Gd3O [P6322]
functional: HSE06 hybrid DFT
net spin moment: 6.0 Bohr magnetons per atom

HfTi2PdNi3Sb4 [Pm]
functional: MS-B86bl
formation energy from the elements: -0.5 eV atom⁻¹

ZrNb2Mn [P4/mmm], +4.5% uniaxial strain along [110]
functional: revTPSS
computed bandgap: 0.0 eV

Mo3TiSe4Te4 [Pm]
functional: r2SCAN+rVV10
mean atomic volume: 24 Å^3/atom

Co5Pd4 [I4/mmm]
functional: EAM (force field)
mean atomic volume: 13 Å^3/atom

Pd12AuGe3 [P4/mmm]
functional: r2SCAN meta-GGA
electronic density of states near the Fermi level (within about 0.4 eV): 0.756 states/eV per atom

K2CaH4 [I4/mmm]
functional: LAK
remark: doubtful
average electron effective mass: 0.87 m_e

SnZrO3 [Amm2], +0.5% biaxial strain in the (010) plane
functional: HSE06 hybrid DFT
computed bandgap: 2.9 eV

Li2PbGeSe4 [I-42m]
functional: r2SCAN meta-GGA
mean atomic volume: 24 Å^3/atom

Ti7P3 [P63mc], on the lattice of Sc7P3
functional: HSE06 hybrid DFT
computed bandgap: 0.0 eV

CO2 (carbon dioxide) [P42/mnm], at 4 GPa
functional: SevenNet-l3i5+D3(BJ) (machine-learned potential)
mean atomic volume: 12 Å^3/atom
observed: CO2 (Pa-3) at ambient pressure: volume 14.82 Å³/atom (150 K, diffraction)

Hf6RhGa2 [P-62m]
functional: SevenNet-0 (machine-learned potential)
remark: without LO-TO splitting
highest-frequency Γ mode without LO–TO splitting: 134 cm^-1